chalcopyrite MgSiP₂ (space group I-42d, tetragonal) by PBEsol -> volume 20.7 Å³/atom; vs experiment: volume 20.65 Å³/atom (diffraction)
TiIrRu2Si4 (space group Pm) by PW91 -> density of states within about 0.2 eV of the Fermi level 0.440 states/eV per atom
LiYSe2 (space group R-3m) by PBEsol -> mean electron effective mass 0.40 m_e
NbCl₂Br₂ (space group Cm, monoclinic), under 3 GPa by PBE+D3(BJ) -> lattice constant a 11.46 Å, lattice constant b 6.847 Å, lattice constant c 8.150 Å, density 4.544 g/cm³, mean distance to the nearest neighbour 2.426 Å
tetragonal FeBiO₃ by MACE-MPA-0 (machine-learned potential) (remark: not the ground state) -> volume 14.3 Å³/atom; vs experiment: FeBiO3 (R3c): volume 12.36 Å³/atom (296 K, diffraction)
AlCu₂Ag (space group P3m1, trigonal) by SevenNet-l3i5 (machine-learned potential) -> volume 14.1 Å³/atom
AlIn4GaTe3Se3, sheet, -0.75% biaxial strain in its plane by r²SCAN -> mean electron effective mass 0.17 m_e
In2AlP2As (space group P3m1) by PW91 -> calculated smallest direct gap 0.457 eV
SOD-MgO by r²SCAN -> calculated band gap 3.40 eV; vs experiment: MgO (Fm-3m): band gap 7.8 eV
GdLaO₂S (space group P3m1, trigonal) by PBE -> volume 18.6 Å³/atom
ZnIn2 (space group I4/mcm), +2.4% uniaxial strain along [001], other dimensions held by PBE -> density of states within about 0.2 eV of the Fermi level 0.404 states/eV per atom, energy relative to the unstrained cell 2.082 meV/atom, uniaxial stress, positive in tension 1.601 GPa
InPtRuSb (space group Cm, monoclinic), +2.4% biaxial strain parallel to (001) by PBE -> density of states within about 0.2 eV of the Fermi level 0.501 states/eV per atom, energy relative to the unstrained cell 14.93 meV/atom, mean in-plane stress, positive in tension 4.823 GPa
MoCl₃, free-standing 2D crystal, biaxial in-plane strain ε = +1.2% by PBEsol -> net magnetic moment 0.25 μB/atom
Mg₃P₂ (space group Pn-3m, cubic), under biaxial strain of +1.5% in the (111) plane, other dimensions fixed by SevenNet-0 (machine-learned potential) -> energy relative to the unstrained cell 3.931 meV/atom, mean in-plane stress, positive in tension 1.817 GPa
ZrHfAl₄C₅ (space group R3m, rhombohedral), +1% biaxial strain parallel to (0001) by PBEsol -> density of states within about 0.4 eV of the Fermi level 0.167 states/eV per atom, energy relative to the unstrained cell 3.393 meV/atom, mean in-plane stress, positive in tension 4.595 GPa
Li3Ga (space group Fm-3m) by PBE -> bulk modulus 26 GPa